First-principles data

* W2MoTaN4 (P3m1): DFT-PBE mean atomic volume 10.3 A^3/atom
* IrAgGa6 (P-6m2): DFT-PBE density of electronic states g(E) within roughly 0.2 eV on either side of the Fermi level 0.395 states/eV per atom
* ordered W0.75Mo0.25O3 (Pmm2), [010] axis strained by +3%, remaining dimensions unchanged: DFT (r2SCAN) strain energy per atom 13.04 meV per atom, uniaxial stress (tension positive) 9.847 GPa
* ZnFeO2 (P4/mmm): PW91 density of states at the Fermi level 0.611 states/eV per atom, average vF 2.111 10⁵ m/s, near-EF spin polarization -95.28 %, maximum local spin moment 3.517 Bohr magnetons
* SrGeN2 (P4/nmm): DFT-PBE (remark: doubtful) density of electronic states g(E) within roughly 0.2 eV on either side of the Fermi level 0.164 states/eV per atom
* AuInAsI (P3m1): PBE+D3(BJ) formation energy per atom -0.03 eV per atom
* InAl2P3 (P3m1), +2% uniaxial strain parallel to [1-100]: DFT-PBE lowest ω_opt(Γ) (< 0 if imaginary) 64.96 cm-1, relative permittivity εr (electronic contribution, averaged over directions) 8.993, n∞ (orientational average) 2.999
* Co3Au3Sn2 (R-3m): DFT (r2SCAN) mean atomic volume 16.9 A^3/atom
* PtGeSb2Te5 (P3m1), (0001) biaxial strain, ε = -0.75%: DFT (LDA) density of electronic states g(E) within roughly 0.2 eV on either side of the Fermi level 0.589 states/eV per atom
* lithium metaniobate (C2/m), +1.6% uniaxial strain parallel to [010]: DFT-PBEsol calculated lowest direct bandgap 3.734 eV [observed: unstrained LiNbO3 (R3c): smallest direct gap 4.12 eV (optical absorption)]
* CrNbN2 (P-6m2), spins alternating (0001) planes: DFT-PBEsol (remark: doubtful) magnetization M 0.00 Bohr magnetons per atom
* K4CdP2 (R-3m), +1% uniaxial strain along [0001]: revPBE+D3(BJ) strain energy per atom 0.362 meV per atom, uniaxial stress (tension positive) 0.386 GPa
* CdI2-type magnesium diiodide: r2SCAN+D3(BJ) CBM effective mass 0.48 m0
* FeCoAgPb (F-43m): EAM (force field) (remark: without LO-TO splitting) ω_max(Γ) 164 cm-1
* Si5C3 (P-43m): DFT-PBEsol (remark: without LO-TO splitting) ω_max(Γ) 667 cm-1
* InGa2As3 (Imm2), at 1 GPa: PET-MAD-S 1.6 (machine-learned potential) mean atomic volume 24.2 A^3/atom